We ran r2SCAN+D3(BJ) on C2Cl4N3P (space group Cmcm) and found that its average volume per atom is 19 A^3/atom.

When Na₂AlBSe₄ (space group I4̄) is calculated with vdW-DF2, the formation enthalpy is -0.9 eV/atom.

We ran LDA on 4H-GeC and found that its average high-frequency dielectric constant is 8.007, its mean long-wavelength refractive index is 2.830 and its birefringence (ne − no) is 0.041.

When LiZrRhPb (space group F-43m) is calculated with DD-RSH-CAM, the calculated minimum direct band gap is 2.080 eV.

When Y₂ZnMnO₆ (space group C2/m) (spin-restricted) is calculated with PBEsol, the average volume per atom is 11 A^3/atom.

We ran PBEsol on Ti₃MoC₃N (space group R3m) ((101̄0) plane strained biaxially by -1.5%) and found that its calculated electronic band gap is 0.0 eV.

We ran MACE-MPA-0 (machine-learned potential) on VRuIrSi₃ (space group Pmm2) (remark: without LO-TO splitting) and found that its ω_max(Γ) is 327 1/cm.

When ordered HgTe₀.₅S₀.₅ (space group P4/mmm) is calculated with r²SCAN, the DOS near EF (about ±0.2 eV) is 0.477 states/eV per atom and the mean Fermi speed is 6.217 10⁵ m/s.

When Pt₄Cu₃Al (space group I4/mmm) is calculated with MACE-MPA-0 (machine-learned potential), the min. optical phonon freq. at Γ (imag. as negative) is 75.01 1/cm.

When Nb₂PdTe₄ (space group C2/m) is calculated with PBEsol, the min. optical phonon freq. at Γ (imag. as negative) is 48.59 1/cm.

When In₄GaB₂P₇ (space group Imm2) ((010) plane strained biaxially by +3%) is calculated with SCAN, the calculated electronic band gap is 0.6 eV.

We ran BEEF-vdW on AgPbTeF (space group P4/nmm) and found that its bulk modulus is 45 GPa.

We ran vdW-DF on MgAg₂GeSe₄ (space group Aem2) (remark: doubtful: it includes the strain energy of another functional's geometry) and found that its energy difference ΔE with respect to the I4̄2m ordered configuration is 51.21 meV atom⁻¹.

We ran BEEF-vdW on NbMn₂Ga (space group Fm3̄m) and found that its DOS near EF (about ±0.2 eV) is 0.797 states/eV per atom, its mean Fermi speed is 2.065 10⁵ m/s, its spin polarization around the Fermi energy is -95.84 % and its maximum local spin moment is 1.238 Bohr magnetons.

When Al₅N₃As₂ (space group I4/mmm) is calculated with LDA, the DOS near EF (about ±0.2 eV) is 0.143 states/eV per atom.

Measurements on unstrained AuSn (P63/mmc) find a volume of 22.35 Å³/atom (diffraction). When NiAs-type AuSn ((0001) plane strained biaxially by +1%) is calculated with AM05, the average volume per atom is 23 A^3/atom.

We ran HSE06 on ordered Sn₁.₅Si₁.₅N₄ (space group C2) (+1% uniaxial strain parallel to [001]) (remark: doubtful) and found that its direction-averaged hole mass mh (harmonic mean) is 1.493 m_e.

In experiments on H8TiN2F6 (P-3m1) at ambient pressure, the volume is 8.39 Å³/atom (diffraction). We ran vdW-DF2 on H₈TiN₂F₆ (space group P3̄m1) (under 2 GPa pressure) and found that its average volume per atom is 8 A^3/atom.

When UCoAl (space group P6̄2m) ((0001) plane strained biaxially by +0.75%) is calculated with r²SCAN (remark: doubtful), the DOS near EF (about ±0.2 eV) is 0.759 states/eV per atom and the spin polarization around the Fermi energy is 10.53 %.

When Hg₅Mg₂Se₇ (space group R3̄m) is calculated with PBEsol, the DOS near EF (about ±0.4 eV) is 0.355 states/eV per atom.

When alpha-KrF₂ (space group I4/mmm) (under 0.5 GPa pressure) is calculated with PET-MAD-S 1.6+D3(BJ) (machine-learned potential), the average volume per atom is 19 A^3/atom.

When SrY3Mg4 (space group P4/mmm) is calculated with PET-OMat-S (machine-learned potential), the average volume per atom is 29 A^3/atom.

When SrPbCu4O6 (space group C2/m) (-3% uniaxial strain along [100]) is calculated with SevenNet-0 (machine-learned potential), the average volume per atom is 14 A^3/atom.

We ran r2SCAN0 on Cu₂NbVO₆ (space group R3) (-3% uniaxial strain parallel to [0001]) and found that its calculated electronic band gap is 2.3 eV.